Calculated properties

We ran HSE06 on Cd2GeTe4 (I-42m, no. 121) and found that its average volume per atom is 35.7 Å3/atom.
We ran N12 on LaPtAs (P-6m2, no. 187) and found that its average volume per atom is 21.6 Å3/atom.
We ran r2SCAN on Y6Co3PdAu2C3 (C2/m) and found that its average volume per atom is 17.9 Å3/atom.
As measured, NiPS (P213) has a volume of 14.16 Å³/atom (diffraction). When NiPS (P21/c) is calculated with r2SCAN, the average volume per atom is 14.5 Å3/atom.
We ran PBEsol on MgVRu2 (P4/mmm) and found that its average volume per atom is 13.9 Å3/atom.
We ran HSE06 on CdZn2S3 (R3m, no. 160) and found that its average volume per atom is 21.7 Å3/atom.
We ran r2SCAN on Ga4Al4AsPSb6 (Cm, no. 8) and found that its average volume per atom is 27.4 Å3/atom.
We ran r²SCAN+D3(BJ)-ATM on Pd2PtSn2 (Cmc21, no. 36) and found that its average volume per atom is 17.7 Å3/atom.
We ran PBEsol on Y3CuO6 (P-1, no. 2) and found that its average volume per atom is 12.6 Å3/atom.
When chalcopyrite cadmium tin diphosphide is calculated with optB88-vdW, the average volume per atom is 26.7 Å3/atom.
When Mg3Y3PtAgAl (P-6, no. 174) is calculated with SevenNet-0 (machine-learned potential), the average volume per atom is 22.9 Å3/atom.
Experiment gives CaSnO3 (Pnma) a volume of 12.42 Å³/atom (diffraction). We ran r²SCAN+rVV10 on perovskite calcium metastannate and found that its average volume per atom is 12.3 Å3/atom.
We ran r²SCAN+rVV10 on HfTiSnS6 (Cm, no. 8) and found that its average volume per atom is 21.8 Å3/atom.
We ran PBEsol on KInSe (Cmcm, no. 63) and found that its average volume per atom is 30.8 Å3/atom.
We ran SevenNet-0 (machine-learned potential) on FePt2Zn (P4/mmm, no. 123) and found that its average volume per atom is 14.5 Å3/atom.
When ZrTiV4N2 (Imma, no. 74) is calculated with PET-OMat-S (machine-learned potential), the average volume per atom is 12.5 Å3/atom.
When BaCa2MgSn2O8 (P-3) is calculated with MACE-MPA-0 (machine-learned potential), the average volume per atom is 15.1 Å3/atom.
When RbCo2Se2 (I4/mmm, no. 139) is calculated with MACE-MPA-0 (machine-learned potential), the average volume per atom is 21.5 Å3/atom.
We ran PBEsol on Y2Hf2Ir3 (R-3m, no. 166) and found that its average volume per atom is 20.4 Å3/atom.
When HgPH3 (P21/m, no. 11) is calculated with r²SCAN+rVV10, the average volume per atom is 17.3 Å3/atom.
We ran r2SCAN on CsBiH (P-1, no. 2) and found that its average volume per atom is 37.3 Å3/atom.
We ran r2SCAN on SrLaAu3 (Cmcm, no. 63) and found that its average volume per atom is 26.9 Å3/atom.
We ran r2SCAN on Ga2Se2S3 (Cm, no. 8) and found that its average volume per atom is 23.0 Å3/atom.
In experiments on Ba3SrNb2O9 (P63/mmc), the volume is 16.33 Å³/atom (diffraction). We ran r2SCAN on Ba3SrNb2O9 (P-3m1) and found that its average volume per atom is 15.7 Å3/atom.